{"compound": "LiMg2Zn3Be3ScSe10", "space_group": "Pm, no. 6", "method": "r²SCAN", "cell volume per atom [Å3/atom]": 20.4}
{"compound": "RbScO2", "space_group": "P63/mmc, no. 194", "method": "r2SCAN+rVV10", "cell volume per atom [Å3/atom]": 14.4, "measured": "volume = 14.63 Å³/atom (diffraction)"}
{"compound": "EuY2Sc2HfO8(O2)2", "space_group": "Cm, no. 8", "method": "r²SCAN", "cell volume per atom [Å3/atom]": 11.9}
{"compound": "Nb3AsS3", "space_group": "P63/m, no. 176", "method": "r2SCAN+rVV10", "cell volume per atom [Å3/atom]": 20.1}
{"compound": "Ti2CO", "space_group": "I41/amd, no. 141", "method": "r²SCAN", "cell volume per atom [Å3/atom]": 10.0}
{"compound": "Zr4N5Te", "space_group": "P-3m1, no. 164", "method": "r²SCAN", "cell volume per atom [Å3/atom]": 14.9}
{"compound": "Ge2MoN4", "space_group": "Imma, no. 74", "method": "r²SCAN", "cell volume per atom [Å3/atom]": 10.5}
{"compound": "Ca3Sc8ThO16", "space_group": "Pmn21, no. 31", "method": "r²SCAN", "cell volume per atom [Å3/atom]": 11.9}
{"compound": "NdGaO3", "space_group": "Pnma, no. 62", "method": "r²SCAN", "cell volume per atom [Å3/atom]": 11.6, "measured": "volume = 11.44 Å³/atom (diffraction)"}
{"compound": "Ta7Se4S9", "space_group": "R3, no. 146", "method": "r2SCAN+rVV10", "cell volume per atom [Å3/atom]": 19.4}
{"compound": "ZrTi4MoO13", "space_group": "C2/m, no. 12", "method": "r2SCAN+rVV10", "cell volume per atom [Å3/atom]": 12.0}
{"compound": "Ru2PtZn2Ga4", "space_group": "I4/mmm", "method": "r²SCAN", "cell volume per atom [Å3/atom]": 14.1}
{"compound": "Au6In5GeSe12", "space_group": "P1", "method": "r²SCAN", "cell volume per atom [Å3/atom]": 28.5}
{"compound": "Y2NiMnO6", "space_group": "P21/c, no. 14", "method": "r2SCAN+U", "cell volume per atom [Å3/atom]": 10.8}
{"compound": "Zr8B5AsN4", "space_group": "R-3m, no. 166", "method": "r²SCAN", "cell volume per atom [Å3/atom]": 12.4}
{"compound": "UO2(SeO3)", "space_group": "C2/c, no. 15", "method": "r2SCAN+D4", "cell volume per atom [Å3/atom]": 16.6, "measured": "UO2(SeO3) (P21/m): volume = 15.22 Å³/atom (diffraction)"}
{"compound": "Zn22Be3S24", "space_group": "P1, no. 1", "method": "r²SCAN", "cell volume per atom [Å3/atom]": 19.1}
{"compound": "MgBeTe2", "space_group": "Pna21", "method": "r2SCAN+rVV10", "cell volume per atom [Å3/atom]": 27.5}
{"compound": "VFeSb", "space_group": "F-43m, no. 216", "method": "r2SCAN+rVV10", "cell volume per atom [Å3/atom]": 16.4}
{"compound": "Ca2YO3", "space_group": "I4/mmm, no. 139", "method": "r2SCAN+rVV10", "cell volume per atom [Å3/atom]": 13.6}
{"compound": "BaRu2Ga6", "space_group": "I4/mmm, no. 139", "method": "r²SCAN", "cell volume per atom [Å3/atom]": 18.2}
{"compound": "Ta3N5", "space_group": "Cmcm, no. 63", "method": "GGA-PBEsol", "cell volume per atom [Å3/atom]": 12.7, "measured": "volume = 12.73 Å³/atom (diffraction)"}
{"compound": "Sr3Ni3GeP2", "space_group": "Cmc21, no. 36", "method": "r²SCAN", "cell volume per atom [Å3/atom]": 21.2}
{"compound": "rock-salt MgTe", "method": "HSE", "cell volume per atom [Å3/atom]": 26.1, "measured": "MgTe (P63mc): volume = 33.00 Å³/atom (diffraction)"}
{"compound": "Ir5Pt2", "space_group": "R-3m", "method": "r²SCAN", "cell volume per atom [Å3/atom]": 14.5}
{"compound": "Cd(ClO4)2", "space_group": "Pa-3, no. 205", "method": "HSE", "cell volume per atom [Å3/atom]": 14.2}
{"compound": "Ca2AsN3", "space_group": "Cmc21, no. 36", "method": "r²SCAN", "cell volume per atom [Å3/atom]": 15.1}
{"compound": "Ti2AuC MAX phase", "method": "r²SCAN", "cell volume per atom [Å3/atom]": 13.8}
{"compound": "HP2O3", "space_group": "P-1", "system": "no spin", "method": "r²SCAN", "cell volume per atom [Å3/atom]": 17.4}
{"compound": "Ra3Cl", "space_group": "P6322, no. 182", "method": "r²SCAN", "cell volume per atom [Å3/atom]": 58.3}
{"compound": "MgBeSi2N4", "space_group": "Pc, no. 7", "method": "HSE", "cell volume per atom [Å3/atom]": 9.4}
{"compound": "Mg4In34CrSnN40", "space_group": "Pm, no. 6", "method": "r²SCAN", "cell volume per atom [Å3/atom]": 15.3}